{"formula": "EuSr₂As₄", "sg": "Fdd2, orthorhombic", "xc": "r²SCAN", "volume [Å³ per atom]": 28.0}
{"formula": "Zn₅TeSe₄", "sg": "P3m1, trigonal", "xc": "r2SCAN+rVV10", "volume [Å³ per atom]": 23.6}
{"formula": "Rh₅V₂Si", "sg": "Pbam, orthorhombic", "xc": "r²SCAN", "volume [Å³ per atom]": 13.3}
{"formula": "AgSrP", "sg": "P6₃/mmc, hexagonal", "xc": "r²SCAN", "volume [Å³ per atom]": 23.3, "expt.": "volume = 23.09 Å³/atom (diffraction)"}
{"formula": "NbZr₃C₄", "sg": "Pm-3m, cubic", "xc": "r²SCAN", "volume [Å³ per atom]": 12.6}
{"formula": "Ca[B(OH)4]2·2H2O", "sg": "P2/c", "xc": "r2SCAN+rVV10", "volume [Å³ per atom]": 7.8, "expt.": "volume = 8.27 Å³/atom (diffraction)"}
{"formula": "CaSeO4", "sg": "I41/a", "xc": "r2SCAN+rVV10", "volume [Å³ per atom]": 12.2}
{"formula": "NiYP₂", "sg": "Pnma, orthorhombic", "xc": "r²SCAN", "volume [Å³ per atom]": 16.5}